* Ge11Si3 [P1], Si(i)[0] defect, 42 atoms/cell: DFT (PBEsol) calculated max. energy gap near EF 0.310 eV, calculated E_LUMO − E_HOMO 0.000 eV
* SiO2 [C2], H substituting for O (site 3 of 5), 1 in 16: HSE06@PBE calculated max. energy gap near EF 3.273 eV, calculated E_LUMO − E_HOMO 2.926 eV, total spin moment per cell 1 Bohr magnetons, largest local magnetic moment (spin contribution) 0.290 Bohr magnetons [experiment: undoped SiO2 (phase not stated): band gap 9.0 eV (indirect)]
* tungsten molybdenum oxide WMoO6 [P4mm]: hybrid DFT (HSE06) calculated max. energy gap near EF 1.128 eV, calculated E_LUMO − E_HOMO 1.128 eV
* Al4TeSe2S [P3m1]: hybrid DFT (HSE06) calculated max. energy gap near EF 1.228 eV, calculated E_LUMO − E_HOMO 1.228 eV
* Li8SeS3 [Pm-3m], v(S)[0] defect, 48 atoms/cell: HSE06@PBE calculated max. energy gap near EF 2.264 eV, calculated E_LUMO − E_HOMO 1.641 eV
* GeSi4 [R3m], Si(Ge)[0] defect (site 2 of 2), 40 atoms/cell: SCAN calculated max. energy gap near EF 0.772 eV, calculated E_LUMO − E_HOMO 0.772 eV [experiment: Si0.8Ge0.2 (alloy, amorphous): optical gap 1.62 eV (film, hydrogenated (a-Si1-xGex:H), glow discharge)]
* YIn2AlO6 [R3]: HSE06@PBE calculated max. energy gap near EF 4.180 eV, calculated E_LUMO − E_HOMO 4.180 eV
* scandium aluminum nitride Sc3AlN4 [Cmmm]: TPSS calculated max. energy gap near EF 0.260 eV, calculated E_LUMO − E_HOMO 0.260 eV
* vacancy-ordered double perovskite cesium hexachlorostannate: DFT (PBE) calculated max. energy gap near EF 2.654 eV, calculated E_LUMO − E_HOMO 2.654 eV [experiment: optical gap 4.89 eV (powder, diffuse reflectance)]
* PbSi2C3 [P63mc], Si(Pb)[0] defect, 36 atoms/cell: PBEsol+D3(BJ) calculated max. energy gap near EF 0.300 eV, calculated E_LUMO − E_HOMO 0.300 eV
* WMo3Se4Te4 [Imm2]: HSE06@PBE calculated max. energy gap near EF 1.120 eV, calculated E_LUMO − E_HOMO 1.120 eV
* B2NP [P3m1], P(N)[0] defect, 36 atoms/cell: PBE0@PBE calculated max. energy gap near EF 1.588 eV, calculated E_LUMO − E_HOMO 1.588 eV
* lithium manganese fluoride LiMnF3 [R-3], Cd(Li) defect, substitution level 1/8: DFT (r2SCAN) calculated max. energy gap near EF 1.533 eV, calculated E_LUMO − E_HOMO 0.362 eV
* WMoS4 [P-6m2]: hybrid DFT (HSE06) calculated max. energy gap near EF 1.398 eV, calculated E_LUMO − E_HOMO 1.398 eV [experiment: WMoS4 (alloy, P63/mmc): band gap 1.4 eV (photoluminescence at ambient conditions)]
* PbSnSTe [R3m]: HSE06@PBE calculated max. energy gap near EF 0.489 eV, calculated E_LUMO − E_HOMO 0.489 eV
* Mg4SiGe [R-3m], neutral Ge-on-Si antisite, under +1.6% of biaxial strain in the (0001) plane ({111} on the underlying cubic axes), 24-atom cell: hybrid DFT (HSE06) calculated max. energy gap near EF 0.410 eV, calculated E_LUMO − E_HOMO 0.410 eV
* BiSbTe3, sheet: HSE03 calculated max. energy gap near EF 1.017 eV, calculated E_LUMO − E_HOMO 1.017 eV
* Ga2Al2SbPAs2 [Fmm2]: hybrid DFT (HSE06) calculated max. energy gap near EF 1.543 eV, calculated E_LUMO − E_HOMO 1.543 eV
* AlTaO4 (aluminum tantalate) [I41md]: DFT (PBEsol) calculated max. energy gap near EF 2.393 eV, calculated E_LUMO − E_HOMO 2.393 eV
* Li2GeO3 (lithium metagermanate) [Cmc21]: HSE06@PBE calculated max. energy gap near EF 5.659 eV, calculated E_LUMO − E_HOMO 5.659 eV [experiment: optical gap 6.0 eV]
* Mo3Se2S4, v(Se)[0] defect in a sheet, 36 atoms/cell: hybrid DFT (HSE06) calculated max. energy gap near EF 1.610 eV, calculated E_LUMO − E_HOMO 1.610 eV
* GaAlN2 [P3m1], Mg substituting for Al (site 2 of 2), 1 in 8: hybrid DFT (HSE06) calculated max. energy gap near EF 3.715 eV, calculated E_LUMO − E_HOMO 0.000 eV, total spin moment per cell 1 Bohr magnetons, largest local magnetic moment (spin contribution) 0.184 Bohr magnetons
* AlPb2NbO6 [Pmm2]: DFT (PBE) calculated max. energy gap near EF 1.761 eV, calculated E_LUMO − E_HOMO 1.761 eV
* scandium indium aluminum oxide Sc2InAlO6 [R3]: DFT-LDA calculated max. energy gap near EF 3.745 eV, calculated E_LUMO − E_HOMO 3.745 eV
* MnSe (manganese selenide) [R-3m], Ni(Mn) defect, substitution level 1/14: HSE03 calculated max. energy gap near EF 1.690 eV, calculated E_LUMO − E_HOMO 1.690 eV, total spin moment per cell 3 Bohr magnetons, largest local magnetic moment (spin contribution) 4.437 Bohr magnetons [experiment: undoped MnSe (NaCl type, Fm-3m): band gap 2.5 eV]
* MgCN2 [R-3m]: HSE06@PBE calculated max. energy gap near EF 5.091 eV, calculated E_LUMO − E_HOMO 5.091 eV
* lanthanum silver hafnium oxide LaAgHf2O6 [Pmn21]: DFT (PBE) calculated max. energy gap near EF 2.667 eV, calculated E_LUMO − E_HOMO 2.667 eV
* melilite-type Ba2ZnGe2O7, Ge(i)[0] defect, 24 atoms/cell: hybrid DFT (HSE06) calculated max. energy gap near EF 3.282 eV, calculated E_LUMO − E_HOMO 3.282 eV
* LuSF [R-3m]: DFT (PBEsol) calculated max. energy gap near EF 2.151 eV, calculated E_LUMO − E_HOMO 2.151 eV
* potassium zinc hydride K3ZnH5 [I4/mcm], v(Zn)[0] defect, 36 atoms/cell: hybrid DFT (HSE06) calculated max. energy gap near EF 2.905 eV, calculated E_LUMO − E_HOMO 1.195 eV, total spin moment per cell 2 Bohr magnetons, largest local magnetic moment (spin contribution) 0.029 Bohr magnetons
* TiSi4C5 [R3m], neutral C interstitial, 40-atom cell: r2SCANh calculated max. energy gap near EF 1.366 eV, calculated E_LUMO − E_HOMO 1.366 eV
* cadmium mercury zinc sulfide CdHgZnS3 [Cm]: HSEsol calculated max. energy gap near EF 1.593 eV, calculated E_LUMO − E_HOMO 1.593 eV